Q: What does PET-MAD-S 1.6 (machine-learned potential) give for Al2PAs in Pmc21 (at 4 GPa)?
A: The average κ_L at 300 K is 56.89 W/mK and the mean κ_lat of the monoisotopic crystal at T = 300 K is 56.89 W/mK.

Task: estimate the r2SCAN+SOC result for HfNbMo2C4 in Pmm2.
Answer: ΔE_f -0.41 eV per atom

Q: What does DFT (PBEsol) give for CuAl4 in I4/mmm?
A: The density of states N(E) averaged over approximately E_F ± 0.2 eV is 0.350 states/eV per atom.

Task: estimate the r2SCAN+SOC result for Co2FeAl in P4/mmm.
Answer: calculated energy band gap 0.00 eV

Q: What does hybrid DFT (HSE06) give for C49 zirconium disilicide (+1.5% uniaxial strain along [100])?
A: The calculated energy band gap is 0.00 eV.
In the lab, unstrained ZrSi2 (Cmcm) shows a band gap of 0 eV (metallic, no gap).

Task: estimate the hybrid DFT (HSE06) result for WRuSiGe3 in Amm2.
Answer: calculated energy band gap 0.00 eV

Q: What does hybrid DFT (HSE06) give for HfPbO4 in I41md?
A: The calculated energy band gap is 2.37 eV.

Task: estimate the PET-OMat-S (machine-learned potential) result for CoW in Pm-3m (on the lattice of CoFe) (remark: without LO-TO splitting).
Answer: highest optical phonon frequency at Γ 186 cm-1

Q: What does B3PW91 give for SrMgO2 in P4/nmm?
A: The V/N is 13.8 Å^3/atom.

Task: estimate the hybrid DFT (HSE06) result for Sr3CaZn2 in P4/mmm.
Answer: elastic stiffness c33 33.24 GPa, elastic stiffness c44 15.41 GPa, Poisson's ratio (Voigt–Reuss–Hill average) 0.210, polycrystalline longitudinal sound velocity 3.414 km s⁻¹, polycrystalline shear wave velocity 2.069 km s⁻¹ and Debye temperature from elastic constants 204.7 K

Task: estimate the rVV10 result for Li2TeIBr5 in Cm (+2% uniaxial strain along [100], other dimensions held).
Answer: lowest optical phonon frequency at Γ (imaginary shown as negative) 54.56 cm-1

Task: estimate the GLLB-SC result for MgZnO2 in P-6m2 (+0.8% uniaxial strain along [1-100]).
Answer: calculated energy band gap 3.04 eV
When MgZnO2 (alloy, P63mc) is measured, the band gap is 4.5 eV (film).

Task: estimate the Tersoff (force field) result for 4H-carborundum (+0.5% biaxial strain in the (10-10) plane).
Answer: energy difference ΔE with respect to the unstrained lattice 0.898 meV atom⁻¹ and direction-averaged in-plane stress σ_ip (positive for tension) 2.827 GPa

Q: What does DFT (PBEsol) give for MgBeGe2AsP3 in P1 (remark: doubtful)?
A: The ε_∞ (isotropic average) is 11.34 and the long-wavelength refractive index n_∞ averaged over polarisation directions is 3.368.

Task: estimate the DFT (r2SCAN) result for 9R-barium ruthenium trioxide in R-3m (-3.6% uniaxial strain along [11-20], other dimensions held).
Answer: lowest optical phonon frequency at Γ (imaginary shown as negative) 73.06 cm-1

Q: What does PET-OMAD-S (machine-learned potential) give for BiInS3 in P21/m?
A: The average κ_L at 300 K is 1.508 W/mK and the mean κ_lat of the monoisotopic crystal at T = 300 K is 1.509 W/mK.

Task: estimate the DFT (PBEsol) result for MgZn3STe3 in Pmm2.
Answer: VRH shear modulus G 21.70 GPa, VRH Young's modulus 57.04 GPa, maximum phonon frequency at Γ (simulation cell) 329.9 cm-1, excess enthalpy over a mechanical mixture of Pmm2 Mg4STe3 and Pmm2 Zn4STe3 -18.62 meV atom⁻¹, Poisson's ratio (Voigt–Reuss–Hill average) 0.315 and polycrystalline longitudinal sound velocity 4.022 km s⁻¹

Task: estimate the DFT (r2SCAN) result for MgMnTeO6 in P312 (remark: not the ground state).
Answer: V/N 10.8 Å^3/atom

Q: What does DFT-LDA give for Ga2At3 in I41/amd (+0.75% biaxial strain in the (110) plane) (remark: without LO-TO splitting)?
A: The highest optical phonon frequency at Γ is 128 cm-1.

Q: What does WC give for VGeW in I4mm?
A: The density of states N(E) averaged over approximately E_F ± 0.2 eV is 0.989 states/eV per atom and the average v_F is 3.297 10⁵ m/s.

Q: What does DFT (PBEsol) give for monoclinic CaGe2O5 (-1% biaxial strain in the (001) plane)?
A: The V/N is 11.3 Å^3/atom.
When unstrained CaGe2O5 (P1) is measured, the volume is 11.28 Å³/atom (diffraction).

Q: What does DFT (PBEsol) give for MgGeBi2 in I-42d?
A: The ΔE_f is 0.11 eV per atom.

Q: What does DFT (r2SCAN) give for In3AlAs3Sb in Pm (remark: without LO-TO splitting)?
A: The highest optical phonon frequency at Γ is 324 cm-1.

Task: estimate the DFT (r2SCAN) result for GeSi3 in P-4m2 (+3% shear strain between [100] and [001]).
Answer: average distance from each atom to its closest neighbor 2.357 angstrom, minimum first-shell distance around Ge 2.378 angstrom and longest Ge bond length in the first coordination shell 2.411 angstrom